Calculated properties

According to r2SCAN, triclinic Cu3In9Se14 in #1 has a density of 5.26 g/cm³, an energy above competing phases of 36 meV/atom and a cohesive energy of 3.24 eV/atom. According to r2SCAN, Ni3Cu2P8 in P-1 has a shear modulus of 49 GPa and a Young's modulus of 124 GPa. At the r2SCAN level, orthorhombic Ti3Po2O10 in #60 shows a density of 6.76 g/cm³, an energy above competing phases of 11 meV/atom and a cohesive energy of 5.54 eV/atom. According to r2SCAN, trigonal Sc2NbC2Se in #164 has a formation energy of -1.1 eV/atom. According to r2SCAN, Ba2Hf3O8 in C2/m has a shear modulus of 42 GPa and a Young's modulus of 113 GPa. According to r2SCAN+rVV10, cubic ordered Hg0.25Zn0.75Se in #215 has a formation energy of -0.7 eV/atom. At the r2SCAN level, a (100)-oriented orthorhombic Co5B16 surface in #51 (spin polarisation off) shows a work function of 5.4 eV. According to r2SCAN+rVV10, trigonal Sn4SbTe7 in #164 has a magnetic moment of 0.0 μB/atom. According to HSE06, GeSi2As in R-3m has a calculated least direct gap of 0.88 eV. At the r2SCAN level, orthorhombic CaTi2SnO6 in #26 shows a density of 4.87 g/cm³, an energy above competing phases of 72 meV/atom and a cohesive energy of 6.11 eV/atom. According to r2SCAN, orthorhombic Cd3FeSe4 in #25 has a volume of 27 Å³/atom. At the r2SCAN+D4 level, TaSiTe in P4/nmm shows a calculated band gap of 0.0 eV. At the r2SCAN level, BaCa2O3 in P-3m1 shows a bulk modulus of 98 GPa. According to r2SCAN+rVV10, a (100)-oriented orthorhombic BeO surface in #62 has a surface energy of 1.3 J/m2. At the r2SCAN level, rhombohedral Co3NiSi4 in #146 shows a density of 6.79 g/cm³, an energy above competing phases of 13 meV/atom, a cohesive energy of 5.15 eV/atom and a states at Fermi level of 0.41 per eV per atom. According to r2SCAN+rVV10, hexagonal Li2Te in #194 has a volume of 23 Å³/atom. Experiment gives Li2Te (Fm-3m) a volume of 22.93 Å³/atom (diffraction). According to HSEsol, tetragonal BeB2S4 in #82 has a calculated least direct gap of 3.12 eV, a density of 2.75 g/cm³ and an energy above competing phases of -19 meV/atom. According to HSE06, Mg8TiSn7N16 in P1 has a calculated least direct gap of 2.38 eV. At the r2SCAN with independent particles and G0W0's gap, at 589 nm level, monoclinic DyZrNS2 in #12 (gap: G0W0, wavelength: 589, thickness: 500) (remark: 4f levels left out) shows a refractive index at 589 nm, if that lies below the direct gap of 2.72 and a birefringence at 589 nm, if that lies below the direct gap of 0.080. At the r2SCAN level, orthorhombic ZrSn3O8 in #47 shows a shear modulus of 98 GPa and a Young's modulus of 253 GPa. At the r2SCAN+rVV10 level, Cs2BeGeTe4 in C2/c shows a lattice thermal conductivity along a at 300 K by the Boltzmann equation in r2SCAN of 0.65 W/(m K), a lattice thermal conductivity along b at 300 K by the Boltzmann equation in r2SCAN of 0.63 W/(m K), a lattice thermal conductivity along c at 300 K by the Boltzmann equation in r2SCAN of 0.26 W/(m K), a free path beyond which half of the heat is carried at 300 K by the Boltzmann equation in r2SCAN of 17.1 nm, a mean lattice thermal conductivity with one isotope of each element at 300 K by the Boltzmann equation in r2SCAN of 0.52 W/(m K) and a share of the heat-carrying phonons' scattering that is by four-phonon collisions at 300 K by the Boltzmann equation in r2SCAN of 12.1 %. According to r2SCAN+rVV10, OF2 in Imm2 has a volume of 14 Å³/atom. At the r2SCAN level, tetragonal TiTaNb4Sn2 in #115 shows a density of 9.39 g/cm³, an energy above competing phases of 29 meV/atom, a cohesive energy of 5.82 eV/atom and a states at Fermi level of 0.98 per eV per atom. According to r2SCAN, Sr2Fe2O5 in Pbam has a formation energy of -2.4 eV/atom. Measurements on Sr2Fe2O5 (Ima2) find a formation enthalpy of -509.6 kcal/mol (298 K). According to r2SCAN, orthorhombic Ta3Mo5C4N4 in #25 has a volume of 10 Å³/atom. According to Boltzmann equation in r2SCAN, tetragonal ZnPtO2 in #115 (temperature: 300) has a mean width of the phonons, as a share of their frequency, in r2SCAN at 300 K of 0.6 % and a share of the lattice thermal conductivity that is tunnelling between modes at 300 K by the Boltzmann equation in r2SCAN of 0.35 %. At the MPB, on r2SCAN with the gap of HSE06 level, tetragonal AgHg2GaS4 in #121 shows a least pitch of two waveguides at 1550 nm of 1423 nm. At the r2SCAN+rVV10 level, rhombohedral Zr2Te3 in #148 shows a magnetic moment of 0.0 μB/atom. According to r2SCAN, tetragonal SrNbO3 in #140 has a least plasma energy over polarisations of 4.65 eV, a ratio of the second-greatest to the greatest of the three principal plasma energies of 0.97, a share of sunlight that a flat surface absorbs of 37 %, a transmittance of daylight through a film 10 nm thick of 96 %, a plasmonic quality −ε1/ε2 at 633 nm of 3.09 and a reflectance at 633 nm of 74 %. At the r2SCAN+rVV10 level, Mg2In2S5 in P-3m1 shows a lattice thermal conductivity along a at 300 K by the Boltzmann equation in r2SCAN of 7.93 W/(m K), a lattice thermal conductivity along b at 300 K by the Boltzmann equation in r2SCAN of 7.93 W/(m K), a lattice thermal conductivity along c at 300 K by the Boltzmann equation in r2SCAN of 1.34 W/(m K), a free path beyond which half of the heat is carried at 300 K by the Boltzmann equation in r2SCAN of 35.0 nm, a mean lattice thermal conductivity with one isotope of each element at 300 K by the Boltzmann equation in r2SCAN of 5.79 W/(m K) and a share of the heat-carrying phonons' scattering that is by four-phonon collisions at 300 K by the Boltzmann equation in r2SCAN of 12.0 %. At the r2SCAN level, orthorhombic LuHO in #62 shows a magnetic moment of 0.0 μB/atom. At the r2SCAN level, trigonal AlSi3C3N in #156 (temperature: 300) shows a lattice thermal conductivity along c at 300 K by the Boltzmann equation in r2SCAN of 229.45 W/(m K).